Simulation summary

Crystal & Space group & Case & experimental value & Method & Remark & Result \\
\hline
SiS$_{2}$ & Pna2$_{1}$ & - & - & LDA & - & theoretical minimum direct band gap 3.136 eV \\
YMoN$_{3}$(100) & Ama2 & 5.6 Å thick layer & - & r2SCAN+SOC & - & theoretical minimum direct band gap 1.655 eV \\
KGeO$_{6}$I(11$\bar{2}$0) & P312 & 5.0 Å thick layer & - & PBEsol & - & theoretical minimum direct band gap 1.140 eV \\
ε-In$_{2}$S$_{3}$(11$\bar{2}$0) & - & 13.1 Å thick layer & bulk In2S3 (β, I41/amd): smallest direct gap = 2.03 eV (300 K, optical) & HSE06 & - & theoretical minimum direct band gap 1.394 eV \\
CsGaCl3 & P-1 & (010) surface, 6.6 Å film & - & HISS+SOC & - & theoretical minimum direct band gap 5.605 eV \\
CaZrO$_{3}$(0001) & R$\bar{3}$ & 10.1 Å thick layer & - & HSE06 & - & theoretical minimum direct band gap 4.717 eV \\
TiSi2C3 & P3m1 & (11-20) surface, 7.8 Å film & - & HSE06 & - & theoretical minimum direct band gap 1.553 eV \\
Li$_{2}$CaAg$_{2}$As$_{2}$(10$\bar{1}$1) & R$\bar{3}$m & 3.7 Å thick layer & - & HISS & doubtful & theoretical minimum direct band gap 0.357 eV \\
K3BAs2 & C2/c & (110) surface, 6.3 Å film & - & HSE06 & - & theoretical minimum direct band gap 1.901 eV \\
Cs$_{2}$RbGaF$_{6}$(110) & Fm$\bar{3}$m & 12.9 Å thick layer & - & r2SCAN+rVV10+SOC & - & theoretical minimum direct band gap 6.031 eV \\
GeI2 & P63mc & sheet, 4 layers & bulk GeI2 (P-3m1): band gap = 2.59 eV (optical measurement) & rVV10 & - & theoretical minimum direct band gap 1.950 eV \\
AsSeCl & P3m1 & sheet, 1 layer & - & HSE06+D3(BJ) & - & theoretical minimum direct band gap 2.722 eV; directionally averaged hole effective mass (harmonic mean) 0.718 m0 \\
ordered In$_{0.25}$Al$_{0.75}$As(11$\bar{2}$0) & P3m1 & 4.1 Å thick layer & - & HSE06 & - & theoretical minimum direct band gap 2.788 eV \\
Li2SnO3 & Cmc21 & (100) surface, 15.1 Å film & - & LDA & - & theoretical minimum direct band gap 2.164 eV \\
InAl2P2As & I-4m2 & (100) surface, 8.0 Å film & - & r2SCAN+D4 & - & theoretical minimum direct band gap 2.046 eV \\
ordered Mg$_{0.5}$Zn$_{0.5}$S & P3m1 & - & - & PBEsol & - & theoretical minimum direct band gap 2.389 eV \\
NaInSi$_{2}$O$_{6}$(001) & C2/c & 10.3 Å thick layer & - & HISS & - & theoretical minimum direct band gap 3.889 eV \\
Ca$_{4}$GeS$_{5}$ & - & (100)-oriented slab, about 9 Å thick, orientation given in the ordered crystal's axes, with zinc in place of the outermost calcium & - & r2SCAN & - & theoretical minimum direct band gap 2.829 eV \\
ZnSb2 & P21/c & (100) surface, 9.8 Å film & - & HSEsol+SOC & - & theoretical minimum direct band gap 1.181 eV \\
SrPdTe & I41md & (110) surface, 18.8 Å film & - & r2SCAN+rVV10 & - & theoretical minimum direct band gap 0.617 eV \\
ordered HgSe$_{0.5}$Te$_{0.5}$(100) & Pmn2$_{1}$ & 13.4 Å thick layer & - & HSE06 & - & theoretical minimum direct band gap 1.031 eV \\
K$_{2}$HfH$_{6}$ & P$\bar{6}$2m & - & - & r2SCAN & - & theoretical minimum direct band gap 4.547 eV \\
PbAt$_{2}$ & R$\bar{3}$m & freestanding sheet, 2-layer & - & HSE06 & - & theoretical minimum direct band gap 2.525 eV \\
KSnH(010) & P2$_{1}$/m & 6.9 Å thick layer & - & r2SCAN & - & theoretical minimum direct band gap 2.019 eV \\
Mg2CdZn2Te5 & I-4m2 & (100) surface, 4.4 Å film & - & r2SCAN & - & theoretical minimum direct band gap 2.603 eV \\
LaBiO$_{4}$ & C2/c & - & - & HSE12 & - & theoretical minimum direct band gap 3.134 eV \\
CdHg$_{3}$Se$_{2}$Te$_{2}$(11$\bar{2}$0) & R3m & 4.5 Å thick layer & - & HSE12 & - & theoretical minimum direct band gap 2.337 eV \\
NiTa$_{2}$S$_{6}$ & C2/m & - & - & HSE06+D3(BJ) & doubtful & theoretical minimum direct band gap 0.789 eV \\
SrSnS$_{2}$(010) & P2$_{1}$/m & 4.1 Å thick layer & - & HSE06 & - & theoretical minimum direct band gap 2.688 eV \\
Sc$_{2}$InGa$_{2}$N$_{5}$(010) & C2/m & 9.0 Å thick layer & - & PBEsol & - & theoretical minimum direct band gap 1.915 eV \\
Cs$_{2}$PdHgCl$_{6}$(100) & I4/mmm & 7.4 Å thick layer & - & HSE03 & - & theoretical minimum direct band gap 3.088 eV \\
La$_{6}$PtSe$_{5}$(010) & C2/m & 6.4 Å thick layer & - & HSE06 & - & theoretical minimum direct band gap 0.380 eV \\